Crystal, Space group, System, Method, Remark, Formation energy [eV per atom], measured
Ti3Mg, Pm-3m, -, BLYP, -, 0.1, -
Ag2CaCl4, #12, -, DFT (PBEsol), -, -1.3, -
FeCo2Al, P4/mmm, -, rMS-RPBEl, doubtful: it includes the strain energy of another functional's geometry, -0.4, "FeCo2Al (alloy, Pm-3m): formation enthalpy = -90 kJ/mol (298 K, high-temperature direct synthesis calorimetry)"
Pb3S2Br2, #12, -, hybrid DFT (HSE06), doubtful: it includes the strain energy of another functional's geometry, -0.8, -
AlAsO4, #1, -, DFT (LDA), doubtful: it includes the strain energy of another functional's geometry, -2.0, "AlAsO4 (P3121): formation enthalpy = -1431.1 kJ/mol, or -2.4721 eV/atom (298.15 K)"
Bi3AlO, #221, -, MACE-MPA-0 (machine-learned potential), -, -0.1, -
BaSrSc2F10, #5, -, DFT (r2SCAN), -, -4.2, -
Cr2SnC, R3m, -, hybrid DFT (HSE06), -, 0.2, -
FePd5, #155, -, PET-OMat-S (machine-learned potential), -, -0.1, -
Zr5Se4, I4/m, -, DFT (LDA), doubtful: it includes the strain energy of another functional's geometry, -1.2, -
NaPbTiBiO6, F-43m, -, DFT (r2SCAN), -, -1.8, -
Pb3SnSe4, #139, -, DFT (r2SCAN), -, -0.6, -
Ni2In3Bi, #42, -, PET-OMat-S (machine-learned potential), -, -0.1, -
HfPtCuIn, #216, -, SevenNet-0 (machine-learned potential), -, -0.6, -
CaHfSiGeO7, P1, -, hybrid DFT (HSE06), -, -3.0, -
PdSnS, Pca21, -, LAK, doubtful: it includes the strain energy of another functional's geometry, -0.4, -
HfPt2S3Se3, #156, -, r2SCAN+D3(BJ), -, -0.8, -
La2Ni4ZnGa3, #115, -, TPSS, doubtful: it includes the strain energy of another functional's geometry, -0.5, -
W2Ni, #140, -, DFT (PBEsol), -, 0.1, -
Ga5Al3NSb7, #25, -, PET-OMAD-S (machine-learned potential), -, -0.1, -
Cr2S3Se, #156, -, r2SCAN+D3(BJ), -, -0.6, -
VMnCo4Ga2, R3m, R3m order with 75% unlike pairs, PET-OMat-S (machine-learned potential), -, -0.3, -
Lu2TeS, #166, -, LAK, doubtful: it includes the strain energy of another functional's geometry, -1.5, -
NbCuTe2, #11, -, DFT (PBEsol), -, -0.3, -
In2Te2S3, #12, -, PBEsol+D3, doubtful: it relaxed to a cell whose proportions differ from the given one's by over 8%, -0.4, -
VMnFeGa, #215, -, SevenNet-0 (machine-learned potential), -, -0.3, -
PbMgAsO4F, C2/c, -, DFT (r2SCAN), -, -2.2, -
Ta2Ag, #69, -, PET-OMAD-S (machine-learned potential), -, 0.2, -
cubic SrTaO3, -, -, r2SCAN+rVV10, -, -3.2, -
Mg3LuAl2N3O3, C2/m, -, DFT (PBEsol), -, -2.0, -
Ti4PbC2Se, P-6m2, -, optB86b-vdW, doubtful: it includes the strain energy of another functional's geometry, -0.9, -
PdBiSn, R3m, -, DFT (LDA), doubtful: it includes the strain energy of another functional's geometry, -0.1, -